compound  symmetry  system  method  remark  result  experiment
SnGe$_3$SeTe$_3$  No. 8  -  PBE  doubtful: the gap is so narrow that the bands may be inverted  hole effective mass m$_h$* harmonically averaged over directions 0.273 m_e  -
SrBaZr2O6  P4/mmm  -  r2SCAN  -  volume per atom 14.6 Å³ per atom  -
Co3C  Pnma  -  LDA  -  average DOS within approximately ±0.4 eV of the Fermi level 1.183 states/eV per atom; spin polarization around the Fermi energy -40.75 %; maximum atom-resolved spin moment 0.916 Bohr magnetons  -
ReMoTe$_4$  No. 187  -  rev-vdW-DF2  -  E$_f$ -0.01 eV atom⁻¹  -
tsumoite (BiTe)  -  on the lattice of SbTe  HSE06  doubtful: the gap is so narrow that the bands may be crossed or inverted  calculated E$_g$ (direct) 0.066 eV  -
SnGePb$_{12}$  No. 160  -  r2SCAN  doubtful: it includes the strain energy of another functional's geometry  E$_f$ 0.19 eV atom⁻¹  -
R8 Si  No. 148  -  LDA  -  compression modulus 89 GPa  bulk modulus 108 GPa (Si-XII (r8), pressure derivative fixed at 5, compression)
MoW$_3$Si$_8$  No. 12  +0.75% uniaxial strain along [010]  PBEsol  -  calculated electronic band gap 0.00 eV  -
TiSiC$_2$  No. 156  -  LDA  -  conduction-band effective mass 0.24 m_e  -
beta-PdCu  -  +1% biaxial strain in the (001) plane  AM05  -  volume per atom 12.9 Å³ per atom  unstrained PdCu (Pm-3m): volume 13.34 Å³/atom (diffraction)
Ta2TiVC4  P2/m  -  LDA (VWN)  -  average DOS within approximately ±0.2 eV of the Fermi level 0.398 states/eV per atom  -
In2Ga2P3Sb  Amm2  -  MACE-MPA-0 (machine-learned potential)  -  Debye characteristic temperature from elastic data 273.6 K  -
RuK$_2$Cl$_3$Br$_3$  No. 160  +3% biaxial strain in the (0001) plane  revPBE  -  magnetic moment 0.22 μB per atom  -
FeAgP  No. 189  -  PBE  -  average DOS within approximately ±0.2 eV of the Fermi level 0.924 states/eV per atom; spin polarization around the Fermi energy -38.48 %; maximum atom-resolved spin moment 2.645 Bohr magnetons  -
B1 ErSb  -  +2% biaxial strain in the (111) plane, other dimensions held  LDA  -  magnetic moment 1.32 μB per atom  -
Al$_2$GaInSe$_6$  No. 146  -  PBE0@PBE  doubtful: the step to a band edge, which was taken from another method's bands, may not hold here  calculated E$_g$ (direct) 1.773 eV  -
rhombohedral WS$_2$  -  -  LDA  -  second-order elastic constant C$_{33}$ 58.24 GPa; second-order elastic constant C$_{44}$ 26.07 GPa; polycrystalline Poisson's ratio ν (Hill average) 0.203  -
Cs$_2$SBrF$_6$  No. 225  -  r2SCAN  -  volume per atom 21.5 Å³ per atom  -
Sn$_3$Se$_5$S  -  ultrathin sheet, +2% biaxial strain in its plane  HSE06@PBE  doubtful  E$_{vac}$ − E$_{CBM}$ 5.06 eV  -
NiPtSi$_2$  No. 31  +1.5% uniaxial strain along [010], other dimensions held  RPBE  -  average DOS within approximately ±0.2 eV of the Fermi level 0.276 states/eV per atom  -
B$_3$SbAs$_2$  No. 44  -  GLLB-SC  -  conduction-band effective mass 0.29 m_e  -
MnN$_2$O$_6$  No. 205  -  PBE  -  maximum atom-resolved spin moment 4.841 Bohr magnetons  -
HfIn$_2$MgO$_6$  No. 164  +2.25% uniaxial strain along [11-20]  r2SCAN  -  mean ε$_{trans}$ -0.768 %  -
Al$_4$P$_3$As  No. 38  on the lattice of Al4P3Sb  WC  -  conduction-band effective mass 0.32 m_e  -
Ba2BiVO6  P4/mmm  -  PBEsol  -  E$_f$ -2.30 eV atom⁻¹  -
NaAlTe2  I4/mcm  -  LDA  -  calculated E$_g$ (direct) 1.165 eV  -
wurtzite BAs  -  -  PBE  -  low-frequency dielectric constant 9.8  -
SnPbGe2  R3m  -  LAK  -  volume per atom 32.6 Å³ per atom  -
kesterite Cu2ZnSnSe4  I-4  at 0.5 GPa  PBE  -  a-axis length 5.752 Å; unit-cell parameter c 11.49 Å; calculated density 5.477 g/cm3; avg. NN distance r$_{NN}$ 2.462 Å; shortest Zn nearest-neighbour distance 2.486 Å; distance from Zn to its farthest first-shell neighbor 2.486 Å  Cu2ZnSnSe4 (tetragonal, I-4) at ambient pressure: density 5.68 g/cm³; Cu2ZnSnSe4 (I-4) at ambient pressure: a = 5.694, c = 11.353 Å (300 K, powder XRD)
TlNi$_2$La$_2$  No. 55  -  PBE  -  E$_f$ -0.41 eV atom⁻¹  -
SiC  No. 156  at 4.5 GPa  PBE+D3  -  hole effective mass m$_h$* harmonically averaged over directions 0.582 m_e  SiC (alpha, wurtzite, P63mc) at ambient pressure: hole mass 1 m_e (300 K)
MoWNbSi$_6$  No. 44  at 2 GPa  PBE  -  volume per atom 13.9 Å³ per atom  -